We ran DFT-PBEsol on orthorhombic Zr₂SiGe [Pmn2₁] and found that its V/N is 17.8 Å³ per atom.
We ran r2SCAN+SOC on ThAl2Pt [Cmcm] and found that its V/N is 20.1 Å³ per atom.
When Sn2Si9Ge [Fmm2] is calculated with DFT-r2SCAN, the V/N is 23.7 Å³ per atom.
When tetragonal Sr₂MnO₄ [I4/mmm] is calculated with DFT-PBE (remark: not the ground state), the V/N is 13.2 Å³ per atom. In the lab, Sr2MnO4 (I4/mmm) shows a volume of 12.80 Å³/atom (diffraction).